Simulation summary

| Crystal | Symmetry | System | Method | Remark | Result | measured |
|---|---|---|---|---|---|---|
| AlB2-type ScB2 | P6/mmm | -0.8% biaxial strain in the (0001) plane | TM | - | average volume per atom 10 Å3/atom | unstrained ScB2 (P6/mmm): volume 10.08 Å³/atom (diffraction) |
| B8 MgTe | - | biaxial ε_∥ = -3%, (11-20) plane | r2SCAN meta-GGA | - | ε_s 17 | unstrained MgTe (β, wurtzite, P63mc): static permittivity 6.1 |
| Ir5GaAl4 | P4/mmm | - | r2SCAN meta-GGA | - | DOS within ~0.2 eV of E_F 0.310 states/eV per atom | - |
| NiAs-type BeTe | P6₃/mmc | - | r2SCAN meta-GGA | - | crystallographic density D_x 5.840 g/cc; mean nearest-neighbour distance 2.689 Å; unit-cell parameter a 3.856 Å; cell parameter along the c axis 6.033 Å; d_min(Be–any atom) 2.689 Å | BeTe (zincblende, F-43m): density 5.09 g/cm³ (calculated density) |
| monoclinic ordered Cd₀.₅Hg₀.₅Se | Cm | - | r2SCAN meta-GGA | - | average nearest-neighbor distance around Cd (CN = 4) 2.656 Å | - |
| HfTiZr2S6Se2 | Cm | - | DFT-LDA | doubtful | m_e* 0.54 m_e | - |
| rhombohedral Cd₇SeTe₆ | R3m | - | r2SCAN meta-GGA | - | m_e* 0.10 m_e | - |
| monoclinic AlHf₂SiGe | Cm | - | SOGGA | - | average volume per atom 17 Å3/atom | - |
| post-perovskite PtCaO₃ | - | - | r2SCAN+D3(BJ)-ATM | - | heat of formation -1.8 eV/atom | - |
| trigonal Sc-Ru-Sn compound Sc₂Ru₃Sn | P-3m1 | - | PET-OMat-S (machine-learned potential) | - | lowest ω_opt(Γ) (< 0 if imaginary) 123.0 cm^-1 | - |
| tetragonal Sc-Ru-Al compound Sc₂RuAl | P4/mmm | at 1.5 GPa | PET-OMat-S (machine-learned potential) | - | lowest ω_opt(Γ) (< 0 if imaginary) 159.3 cm^-1 | - |
| rhombohedral SnPS₃ | R-3 | uniaxial [11-20] strain of -3% | rVV10 | - | lowest ω_opt(Γ) (< 0 if imaginary) 41.03 cm^-1 | - |
| cubic Cd-Rh-Pd-Zn compound CdRhPdZn | F-43m | constrained to the MgRhPdZn lattice | DFT-LDA | without LO-TO splitting | ω_max(Γ) 239 cm^-1 | - |
| tetragonal Ta-V-Sn compound TaVSn₂ | I4mm | - | DFT (PBEsol) | - | heat of formation 0.0 eV/atom | - |
| NaScBi2O6 | R3 | - | DFT (PBEsol) | - | stiffness matrix element C33 126.9 GPa; stiffness matrix element C44 48.80 GPa; Poisson's ratio (Voigt–Reuss–Hill average) 0.303; isotropic aggregate V_P 4.891 km/s; transverse sound velocity v_t of the polycrystalline aggregate 2.598 km/s; Debye temperature from elastic constants 358.6 K | - |
| Y2NiZnSi2 | Pmm2 | - | PET-OMat-S (machine-learned potential) | - | Hill shear modulus 53.25 GPa; VRH-averaged elastic modulus E 133.8 GPa; Poisson's ratio (Voigt–Reuss–Hill average) 0.256; isotropic aggregate V_P 5.578 km/s; transverse sound velocity v_t of the polycrystalline aggregate 3.193 km/s; Debye temperature from elastic constants 396.0 K | - |
| Ni7Al | I4/mmm | -1.5% biaxial strain in the (100) plane | EAM (force field) | - | average volume per atom 11 Å3/atom | - |
| tetragonal Hf-Zr-Ru compound HfZr₂Ru₃ | P4/mmm | [001] axis strained by -4.5%, remaining dimensions unchanged | DFT-LDA | - | DOS within ~0.2 eV of E_F 0.328 states/eV per atom | - |
| tetragonal cesium rubidium magnesium selenide CsRbMgSe₂ | I-4m2 | - | HSE06 hybrid DFT | - | calculated E_g^dir 2.147 eV; median optical transition energy 5.717 eV | - |
| MnCuPtAu | Pmmm | on the lattice of MnIrPtAu | DFT (PBEsol) | - | DOS within ~0.4 eV of E_F 0.340 states/eV per atom; ω_max(Γ) of the simulation cell 217.8 cm^-1; maximum site-projected spin moment 4.005 Bohr magnetons | - |
| TlNbO4 | Pnc2 | on the lattice of InNbO4 | r2SCAN+D3(BJ)-ATM | without LO-TO splitting | ω_max(Γ) 854 cm^-1 | - |
| tetragonal CdCu₂GeS₄ | I-42m | - | DFT (PBEsol) | - | bulk modulus 80 GPa | - |
| tetragonal Nb-Ni-Al compound NbNi₂Al₃ | P4/mmm | - | PET-OMat-S (machine-learned potential) | - | average volume per atom 14 Å3/atom | - |
| trigonal Al₂CF₂ | P-3m1 | - | PET-MAD-S 1.6 (machine-learned potential) | without LO-TO splitting | ω_max(Γ) 810 cm^-1 | - |
| LiHg2TlSe3S | Cm | - | HSE06 hybrid DFT | - | calculated energy gap 0.9 eV | - |
| rhombohedral Ba-Cd-Ag compound Ba₂Cd₃Ag | R-3m | - | SevenNet-l3i5 (machine-learned potential) | - | bulk modulus 26 GPa | - |
| tetragonal AlGa₂BP₄ | P-42m | constrained to the Ga₂AlBAs₄ lattice | GW (G0W0 from r2SCAN) | - | calculated E_g^dir 2.053 eV | - |
| chalcopyrite GaP₀.₅As₀.₅ | I-42d | - | PBEsol on HSE06 bands + SOC | - | electron mobility averaged over all directions at 300 K 833.3 cm2/V·s; basal-plane component of the electron mobility tensor at 300 K 838.5 cm2/V·s; electron mobility parallel to c at 300 K 822.9 cm2/V·s; isotropically averaged hole mobility (T = 300 K) 337.0 cm2/V·s; hole mobility in the ab plane at 300 K 330.7 cm2/V·s; hole mobility μ_h along [001] at 300 K 349.6 cm2/V·s | GaP0.5As0.5 (alloy, F-43m): electron mobility 250 cm²/(V s) (single crystal, film, 1.5e+17 carriers per cm³, 300 K, epitaxial, n-type, Se, Te or Sn doped) |
| trigonal rubidium lithium zinc fluoride RbLiZnF₆ | P312 | - | MS2 | - | DOS within ~0.2 eV of E_F 1.121 states/eV per atom | - |
| NaCl-type SnAs | - | at 3 GPa | SCAN | - | DOS within ~0.2 eV of E_F 0.284 states/eV per atom; average electron speed at the Fermi level 16.34 10⁵ m/s | - |
| Fr2NaBiH2F4 | I4/mmm | - | HSE06 hybrid DFT | without LO-TO splitting | ω_max(Γ) 1174 cm^-1 | - |
| MgCd3S4 | R3m | -3% biaxial strain in the (10-10) plane | PET-OMAD-S (machine-learned potential) | - | average volume per atom 24 Å3/atom | - |